DFT results

* HfSiO4 in C2/m: DFT-PBEsol (remark: without LO-TO splitting) highest phonon wavenumber at q = 0 (without LO–TO splitting) 1048 cm^-1 [measured: HfSiO4 (I41/amd): highest zone-centre phonon 1018 cm⁻¹ (Raman spectroscopy)]
* monoclinic As2P5I3 in Cm, No. 8: PBE+D3(BJ) a 14.80 Å, unit-cell edge length b 3.418 Å, lattice constant c 11.01 Å, crystallographic density D_x 4.383 g/cm3, avg. NN distance r_NN 2.491 Å, β angle of the conventional unit cell 111.1 deg
* fluorite-type CoSi2 in Fm-3m, No. 225: rSCAN DOS near E_F (about ±0.2 eV) 0.321 states/eV per atom, average electron speed at the Fermi level 7.908 10⁵ m/s
* tetragonal Sr2ZrTiO6 in P4mm, No. 99: hybrid DFT (HSE06) calculated direct band gap 4.226 eV
* ScNbO4 in Cmmm, +1.5% uniaxial strain along [100]: DFT-PBE calculated direct band gap 2.176 eV [measured: unstrained ScNbO4 (monoclinic wolframite-type, P2/c): band gap 4.8 eV (powder, UV-vis diffuse reflectance)]
* monoclinic Tl2Ga2SbBi3 in Pm, No. 6, -3.6% (001) biaxial strain: PET-OMat-S (machine-learned potential) (remark: doubtful: it relaxed to a cell whose proportions differ from the given one's by over 8%) E(ε) − E(0) 6.998 meV per atom, direction-averaged in-plane stress σ_ip (positive for tension) -0.982 GPa
* orthorhombic CdZnSeS in Pmm2, No. 25: DFT-PBE volume 24.7 Å³ per atom
* WSe2, two-dimensional (2D) nanosheet, +2% in-plane biaxial strain: hybrid DFT (HSE06) calculated direct band gap 1.887 eV
* monoclinic TaNb2W3C5 in Cm, No. 8, -2% (010) biaxial strain: DFT-PBEsol DOS near E_F (about ±0.4 eV) 0.382 states/eV per atom, E(ε) − E(0) 18.17 meV per atom, direction-averaged in-plane stress σ_ip (positive for tension) -12.57 GPa
* tetragonal ordered Sn0.1Si0.4Ge0.5 in I-4, No. 82, under uniaxial strain of +0.5% in the [001] direction: GFN1-xTB (tight binding) volume 23.9 Å³ per atom
* tetragonal Pb3SnS4 in P4/mmm, No. 123, +0.8% (110) biaxial strain: LAK calculated bandgap energy 0.65 eV
* monoclinic Ag2Al2SeS3 in C2, No. 5, +3% (001) biaxial strain: MACE-MPA-0 (machine-learned potential) E(ε) − E(0) 8.321 meV per atom, direction-averaged in-plane stress σ_ip (positive for tension) 2.008 GPa
* tetragonal SrCa6Si in P4/mmm, No. 123: SevenNet-0 (machine-learned potential) elastic stiffness c44 7.71 GPa
* TaS2, two-dimensional (2D) nanosheet, +1% in-plane biaxial strain: PET-OMat-S (machine-learned potential) E(ε) − E(0) 2.821 meV per atom, mean in-plane 2D stress (positive = tensile) 1.386 N/m
* monoclinic Mo4Cr3N7 in C2/m, No. 12: SevenNet-l3i5 (machine-learned potential) ΔE_f -0.30 eV atom⁻¹
* MgO in Fm-3m: r2SCAN+D3(BJ) volume 9.2 Å³ per atom [measured: volume 9.28 Å³/atom (77 K, diffraction)]
* tetragonal In2AsN in P-4m2, No. 115, -1% (001) biaxial strain: PET-MAD-S 1.6 (machine-learned potential) volume 21.1 Å³ per atom
* Bi2Te2S, two-dimensional (2D) nanosheet: hybrid DFT (HSE06) electron affinity χ 4.49 eV
* orthorhombic Mn2CuAl in Pmmm, No. 47: DFT-PBEsol first-shell Cu bond distance (max.) 2.679 Å
* monoclinic Mg3Cu5O8 in Pm, No. 6: MACE-MPA-0 (machine-learned potential) volume 11.9 Å³ per atom
* SnGe2O6 in C222: DFT-PBE crystallographic density D_x 3.537 g/cm3, avg. NN distance r_NN 1.773 Å, a 5.532 Å, unit-cell edge length b 9.891 Å, lattice constant c 6.178 Å, ⟨d⟩ from the Ge site to its 4 NNs 1.751 Å
* monoclinic PdSeS in P2_1/c, No. 14: r2SCAN+rVV10 (remark: without LO-TO splitting) highest phonon wavenumber at q = 0 (without LO–TO splitting) 445 cm^-1
* MgSnBi2 in R3m: PET-OMat-S (machine-learned potential) lowest ω_opt(Γ) (< 0 if imaginary) 29.47 cm^-1
* tetragonal rutile VO2, under uniaxial strain of +1.2% in the [001] direction: DFT-PBEsol DOS near E_F (about ±0.2 eV) 0.505 states/eV per atom, DOS spin polarization near E_F 90.66 %, maximum local spin moment 1.030 μ_B, E(ε) − E(0) 1.446 meV per atom, applied uniaxial stress (σ > 0 for tension) 4.216 GPa